formula  symmetry  case  functional  remark  magnetization M [μ_B/atom]  experiment
LaPdMnGe₂  #119  at 20 GPa  WC  -  0.61  -
CoPt₂  #71  in the unit cell of RhPt₂  PBEsol  -  0.88  -
ScTiMn₄  #216  (111) biaxial strain, ε = -2%  r2SCAN  doubtful  0.58  -
Na2MnI5Br  I4mm  -  HSE06  -  0.33  -
HfTi₂Au₉  #164  -  r2SCAN  -  0.35  -
Fe₃RuPt₄  #139  -  r2SCAN  not the ground state  1.47  -
VGaF₆  #148  (0001) biaxial strain, ε = +0.75%  MS2  -  0.25  -
MnIr₂  #65  +2.4% [010] uniaxial strain  r2SCAN+rVV10  -  0.92  -
Sm₆IrO₁₂  #148  -  r2SCAN  doubtful: the cell isn't fully relaxed  1.42  -
AgScMnCl₆  #149  in the unit cell of KScMnCl₆  revPBE0  -  0.56  -
B2 MnPd  Pm-3m  +1% biaxial strain in the (110) plane  mBEEF  not the ground state  2.33  -
MnPd₃  #221  in the unit cell of MnNi₃  WC  -  0.94  -
RbCrS2  R3m  -  WC  -  0.75  -
MgMnCo₂  #123  (001) biaxial strain, ε = -0.75%  r2SCAN  -  1.01  -
FePd₂Cu  #69  -  optB86b-vdW  -  0.94  -
CoNi₂Al  #166  in the unit cell of CoNi₂Cu  HSE06  -  0.81  -
Na2AuCoO4  Cm  +1.5% biaxial strain in the (100) plane  r2SCAN+rVV10  -  0.00  -
K₂GaCoO₄  #6  -  PBEsol  -  0.00  -
PrRuSi  #129  in the unit cell of PrCoSi  LDA+SOC  4f moments left out  0.00  -
Ni5PtRh2  I4/mmm  -  PBEsol  -  0.46  -
AlB2-type chromium diboride  -  -  r2SCAN  -  0.67  -
MnFe₂Al  #225  in the unit cell of MnFe₂Ga  HSE06  -  2.53  unstrained MnFe2Al (Fm-3m): saturation moment per atom = 0.295 μB (spontaneous magnetisation)
Ba₂RuZnO₆  #225  +2% [111] uniaxial strain  PBEsol  not the ground state  0.20  -
NiFeS₂  #115  -  HISS  -  0.25  -